DFT (PBE) run on SnBrI, two-dimensional crystal finished: reciprocal of the direction-averaged inverse hole effective mass = 1.080 m_0
DFT (PBEsol) run on Sn2Zn2P3As (C2), +1% (010) biaxial strain finished: reciprocal of the direction-averaged inverse hole effective mass = 0.119 m_0, strain energy per atom = 1.349 meV/atom, ⟨σ∥⟩ (tension positive) = 1.000 GPa
GLLB-SC run on TiZnTl2S4 (C2/m), strained +4.5% in shear between [100] and [010] finished: reciprocal of the direction-averaged inverse hole effective mass = 0.617 m_0
DFT (PBE) run on InAlB2N4 (Pm) (remark: doubtful) finished: reciprocal of the direction-averaged inverse hole effective mass = 0.509 m_0
DFT (PBEsol) run on beta-silicon nitride (P63/m), +2.25% biaxial strain in (11-20), no Poisson relaxation finished: reciprocal of the direction-averaged inverse hole effective mass = 1.007 m_0, strain energy per atom = 18.28 meV/atom, ⟨σ∥⟩ (tension positive) = 12.06 GPa
DFT (PBE) run on Pb6Se3TeS2 (P2) (remark: doubtful) finished: reciprocal of the direction-averaged inverse hole effective mass = 0.121 m_0
r2SCAN meta-GGA run on cuprite (cuprous oxide) finished: reciprocal of the direction-averaged inverse hole effective mass = 0.438 m_0, VRH shear modulus G = 7.26 GPa, isotropic Young's modulus in the Voigt–Reuss–Hill (VRH) scheme = 21.37 GPa, second-order elastic constant C11 = 141.4 GPa, second-order elastic constant C12 = 121.2 GPa [expt.: hole mass = 0.58 m_e (cuprite), shear modulus = 10.3 GPa (single crystal, ultrasonic), Young's modulus = 30.12 GPa, C11 = 121 GPa, C12 = 105 GPa]
DFT (PBE) run on H2NiSO5 (C2/c), +1% strain applied along the [001] axis (remark: doubtful) finished: reciprocal of the direction-averaged inverse hole effective mass = 4.591 m_0